First-principles data

[PBE] Al3As2Sb (space group Cm), Sb_{Al}^{0} (next to 3 As and 1 Sb), 30-atom host supercell: mean outward relaxation of the nearest neighbours around the defect = 0.271 Å, largest displacement of a host atom = 0.370 Å
[HSE06] Bi4AsTe2Se2Br (space group Cm) (remark: doubtful: the step to a band edge, which was taken from another method's bands, may not hold here): theoretical band gap = 0.2 eV
[PBEsol] ordered Rb0.5Na0.5F (space group P4/mmm): theoretical smallest direct gap = 4.962 eV
[HSE06@PBE] β-Si3N4: theoretical smallest direct gap = 6.038 eV [experiment: Si3N4 (cubic spinel, Fd-3m): band gap = 4.8 eV (powder, soft X-ray absorption and emission spectroscopy)]
[PBEsol] LiInAsCl(11-20) slab (space group R3m), d_slab = 4.2 Å: electron affinity (EA) = 3.3 eV
[PBEsol] full-Heusler ZrCo2Sn (remark: doubtful): spin polarisation near the Fermi level = 43.13 %
[HSE06@PBE] MgPbS2 (space group Pmmn), (010) surface, 14.2 Å film: theoretical smallest direct gap = 2.228 eV
[LDA] Pt2Mo-type VNi2(0 1 0) slab, d_slab = 5.3 Å: work function Φ = 4.7 eV
[rev-vdW-DF2] Mg4HfZrO8 (space group C2/m), neutral Hf-on-Mg antisite (4-fold site), 28-atom cell, from the pure elements (remark: doubtful: it includes the strain energy of another functional's geometry): defect formation energy = 2.1 eV
[PBEsol] NiSi (space group Pmmn): theoretical band gap = 0.0 eV [experiment: NiSi (Pnma): band gap = 0 eV (metallic, no gap)]
[BLYP] HfGeZrTiO8 (space group I-4): volume = 11 Å^3/atom
[PBE+D3(BJ)] Hg2AsI (space group R3m), 2D slab, 3 layers thick (remark: doubtful): IP = 3.7 eV